Calculated properties

Within PBEsol+DMFT, ordered W0.75Mo0.25 (No. 65) is found to have a calculated band gap of 0.0 eV. Within PBEsol+SOC, ScGd3O (No. 221) (4.5 GPa) (remark: not the ground state) is found to have a density of states within about 0.2 eV of the Fermi energy of 0.933 states/eV per atom, a largest local magnetic moment (spin contribution) of 6.803 Bohr magnetons and a largest magnitude of the atomic orbital moment μL of 0.048 Bohr magnetons. Within PET-OMat-S (machine-learned potential), SnAgTi (No. 216) (remark: not the ground state; without LO-TO splitting) is found to have a highest optical phonon frequency at Γ of 192 cm^-1. BiCu2Ag (No. 59) (lattice parameters set to InCu2Bi values) was studied in r2SCAN meta-GGA (remark: without LO-TO splitting), where its highest optical phonon frequency at Γ equals 202 cm^-1. Within HSE06 hybrid DFT, ScSbTi4O11 (No. 8) is found to have a calculated direct band gap of 3.143 eV. PdLaSi (No. 109) was studied in PET-OMat-S (machine-learned potential), where its bulk modulus equals 85 GPa. Within r2SCAN meta-GGA, GdIr2Ga2 (I4/mmm) is found to have a net magnetization of 1.4 μ_B/atom. In the lab, unstrained TiAg (P4/mmm) shows a volume of 17.17 Å³/atom (diffraction). Within PET-OMat-S (machine-learned potential), TiAg (Pmma) (-1.2% biaxial strain in the (010) plane) is found to have a volume per atom of 17 Å^3/atom. Within mBJ, Rb3TeF (Pm-3m) (+1% biaxial strain in the (001) plane) is found to have a calculated direct band gap of 3.863 eV. Within MACE-MPA-0 (machine-learned potential), TaNb2P3 (I41md) (remark: without LO-TO splitting) is found to have a highest optical phonon frequency at Γ of 301 cm^-1. Within PET-OMat-S (machine-learned potential), BeTe (No. 136) (4 GPa) is found to have a volume per atom of 22 Å^3/atom. ordered Hf0.5Zr1.5Pt (No. 99) was studied in PET-OMAD-S (machine-learned potential), where its lowest optical phonon frequency at Γ (imaginary shown as negative) equals 70.65 cm^-1.